First-principles data

Hg2TeS (Cm) by PBEsol -> volume per atom 29.8 Å3/atom
tetragonal CdSnS<sub>2</sub> (cadmium tin sulfide) (I4/mcm) by PBE (remark: doubtful: it relaxed to a cell whose proportions differ from the given one's by over 8%) -> volume per atom 34.3 Å3/atom
orthorhombic Fe<sub>2</sub>CoPtB<sub>2</sub> (iron cobalt platinum boride) (Pma2) by PET-OMat-S (machine-learned potential) -> volume per atom 9.9 Å3/atom
cinnabar-type HgTe by LDA+U+SOC -> volume per atom 28.4 Å3/atom; vs lab value: HgTe (F-43m): volume 33.70 Å³/atom (diffraction)
RuIr3O8 (C2/m) by r2SCAN -> volume per atom 10.7 Å3/atom
1T-NbSe2 (P-3m1), -3% biaxial strain in the (0001) plane by GFN1-xTB (tight binding) -> volume per atom 16.6 Å3/atom; vs lab value: unstrained NbSe2 (P-6m2): volume 21.56 Å³/atom (diffraction)
rhombohedral Au-Pd compound AuPd<sub>4</sub> (R-3m) by PBEsol -> volume per atom 15.0 Å3/atom
CuZr2 (I4/mmm) by revTPSS -> volume per atom 18.9 Å3/atom; vs lab value: volume 19.33 Å³/atom (diffraction)
tetragonal Ba<sub>3</sub>ZrTi<sub>2</sub>O<sub>9</sub> (barium zirconium titanium oxide) (P4mm), +0.5% axial strain in the [001] direction by r2SCAN -> volume per atom 13.6 Å3/atom
B2 AgLu by PBE -> volume per atom 22.6 Å3/atom
rhombohedral ordered Sn<sub>0.5</sub>Ge<sub>2.5</sub>N<sub>4</sub> (R-3m) by MACE-MPA-0 (machine-learned potential) -> volume per atom 10.8 Å3/atom
cubic BaF2 (Fm-3m), -2% biaxial strain in the (110) plane by PW91 -> volume per atom 19.9 Å3/atom; vs lab value: unstrained BaF2 (Fm-3m): volume 19.86 Å³/atom (diffraction)
monoclinic Co-Cu compound Co<sub>4</sub>Cu (Cm), -3% axial strain in the [100] direction by PBEsol -> volume per atom 10.4 Å3/atom
orthorhombic AsO<sub>6</sub>Pb<sub>2</sub>Ta (Pmm2) by PBE -> volume per atom 15.4 Å3/atom
rhombohedral Al<sub>2</sub>CTe (R3m) by SevenNet-l3i5 (machine-learned potential) -> volume per atom 18.5 Å3/atom
δ-NTi by LDA -> volume per atom 9.1 Å3/atom; vs lab value: volume 9.49 Å³/atom (diffraction)